DFT results

compound & space group & method & remark & result & experiment \\
\hline
AlB2-type TaB2 & P6/mmm & vdW-DF-cx & - & formation energy -0.69 eV atom⁻¹ & formation enthalpy = -50 kcal/mol, or -0.723 eV/atom (298 K) \\
CsSCN & Pnma & r2SCANh & - & calculated band gap Eg 5.47 eV & - \\
TmPt3 & Pm-3m & DFT-r2SCAN & 4f moments left out & total magnetic moment per atom 0.00 Bohr magnetons per atom & - \\
pyrite-type MnS2 & - & DFT-PBE & - & aggregate shear modulus 36.8 GPa; isotropic modulus of elasticity E 87.1 GPa; Poisson's ratio of a randomly oriented polycrystal 0.185; single-crystal elastic constant C11 98.7 GPa; single-crystal elastic constant C12 19.7 GPa; single-crystal elastic constant C13 19.7 GPa & - \\
NaCaB5O6(OH)6·5H2O & P-1 & MS2 & - & bulk elastic modulus 35 GPa & - \\
CdSiO3 & P2_1/c & r2SCAN+D4 & - & formation energy -2.40 eV atom⁻¹ & formation enthalpy = -1189 kJ/mol (monoclinic, 298 K) \\
6H-B phase of Ba3NiSb2O9 & - & revPBE & - & V/N 14.8 A^3/atom & volume = 14.15 Å³/atom (diffraction) \\
hexagonal InGaO3 & - & BEEF-vdW & - & lattice parameter along the a axis 3.376 Å; unit-cell edge length c 12.262 Å & a = 3.31, c = 12.039 Å (diffraction) \\
paraelectric SbSI & - & vdW-DF3-opt2 & - & bulk elastic modulus 22 GPa & - \\
Heusler Rh2MnSn & Fm-3m & PBE0 & - & total magnetic moment per atom 1.28 Bohr magnetons per atom & saturation moment per atom = 0.775 μB (Heusler, 5 K) \\
empressite (AgTe) & - & r2SCAN+rVV10 & - & V/N 25.9 A^3/atom & volume = 25.74 Å³/atom (diffraction) \\
NaBa4Sb3O12 & Im-3m & DFT-r2SCAN & of the electrons alone, at long wavelengths & RI 2.00; linear birefringence 0.000 & - \\